First-principles data

| formula | space group | functional | remark | result | expt. |
|---|---|---|---|---|---|
| rock-salt LaS | Fm-3m | DFT (r2SCAN) | the same as its TO mode, since it is a metal in this method | zone-centre longitudinal optic mode frequency 258 cm-1 | - |
| CoP3 skutterudite | - | revPBE | - | heat of formation -0.48 eV atom⁻¹ | formation enthalpy -65 kcal/mol (298 K) |
| cubic perovskite KNiF3 | - | revTPSS | in its own antiferromagnetic order | magnetic moment 0.00 μB per atom | - |
| Sr(NO3)2 | Pa-3 | HSEsol | - | V/N 12.8 Å3/atom | volume 13.23 Å³/atom (diffraction) |